DFT results

DFT-LDA run on CrSeBr (space group Pmmn, No. 59) finished: largest on-site spin moment = 2.721 μ_B
vdW-DF-C09 run on CuZn2P2O8 (space group P-1, No. 2) finished: largest on-site spin moment = 0.573 μ_B
HSE06 hybrid DFT run on Co2AgCu (space group I4/mmm, No. 139) (remark: doubtful: the cells may be in different spin or electronic states, so their differences needn't come from the stated change) finished: largest on-site spin moment = 2.217 μ_B
DFT (PBEsol) run on GdCuS2(100) surface (space group P21/c, No. 14), 12.5 Å film finished: largest on-site spin moment = 6.911 μ_B
HSE12 run on Ni2V2O7 (space group C2/m) finished: largest on-site spin moment = 1.762 μ_B
HSE06 hybrid DFT run on Cr5S8 (space group C2/m, No. 12), neutral nitrogen in an interstitial position, 26-atom cell (remark: not the ground state) finished: largest on-site spin moment = 2.897 μ_B
r2SCAN meta-GGA run on Sr2CoZnO2Se2 (space group Cm, No. 8) finished: largest on-site spin moment = 2.277 μ_B
HISS run on Ba2Ag2NiO2Se2 (space group I4/mmm, No. 139) finished: largest on-site spin moment = 1.776 μ_B
r2SCAN+rVV10 run on BaLaNiBiO6 (space group Cm, No. 8), neutral missing oxygen atom (site 3 of 4), 30-atom cell finished: largest on-site spin moment = 1.612 μ_B
HSE06 hybrid DFT run on MnBiS2Cl (space group Pnma, No. 62) (remark: not the ground state) finished: largest on-site spin moment = 4.598 μ_B
DFT-LDA run on Ca2RhF8 (space group C2/m, No. 12) (remark: doubtful: the smearing may have much effect on the result) finished: largest on-site spin moment = 0.619 μ_B
HSE06 hybrid DFT run on Sr4CrFeO6 (space group C2/m) (remark: not the ground state; doubtful: the run may have ended in a false, metastable or unconverged electronic or spin state) finished: largest on-site spin moment = 3.460 μ_B
PBEsol+SOC run on Ba2LaRuO6 (space group R-3, No. 148) (remark: not the ground state; doubtful: the moment doesn't fit the electron count, so bands are partly filled on this k-mesh) finished: largest on-site spin moment = 1.932 μ_B, highest atom-resolved orbital moment mL in absolute value = 0.032 μ_B; vs expt.: Ba2LaRuO6 (P-1): ordered moment = 1.96 μB (powder, for Ru, neutron diffraction)
DFT (PBEsol) run on MnSbSe2Br (space group Pnma), (010) surface, 7.9 Å film (remark: not the ground state) finished: largest on-site spin moment = 4.292 μ_B
DFT (PBEsol) run on Sc6ReO12 (space group R-3, No. 148) finished: largest on-site spin moment = 0.503 μ_B
HSEsol run on NpCl3 (space group P63/m), (0001) surface, 6.3 Å film finished: largest on-site spin moment = 3.961 μ_B
HSE06 hybrid DFT run on HfVO4(010) surface (space group P2/c, No. 13), 5.1 Å film finished: largest on-site spin moment = 0.790 μ_B
DFT-LDA run on Rb2NaCrF6 (space group Fm-3m, No. 225) finished: largest on-site spin moment = 2.955 μ_B
HISS run on perovskite SmScO3 finished: largest on-site spin moment = 4.872 μ_B
HISS run on RbCoBiCl6 (space group P312, No. 149) finished: largest on-site spin moment = 2.770 μ_B
DFT (PBEsol) run on RbRuF6, (11-20) slab, about 8 Å thick, with Cl for the outermost F finished: largest on-site spin moment = 1.612 μ_B
WC run on PtNiCu2 (space group P4mm, No. 99) (remark: doubtful) finished: largest on-site spin moment = 0.000 μ_B
DFT (PBEsol) run on Sr2PtH4 (space group I4/mmm, No. 139), rhodium-for-platinum substitution, 1 in 5 (remark: doubtful: differences from other cells or methods may come from unequal k-meshes, smearings or other settings) finished: largest on-site spin moment = 0.313 μ_B
PBEsol+U run on CmCl3(10-10) surface (space group P63/m, No. 176), 12.7 Å film finished: largest on-site spin moment = 6.761 μ_B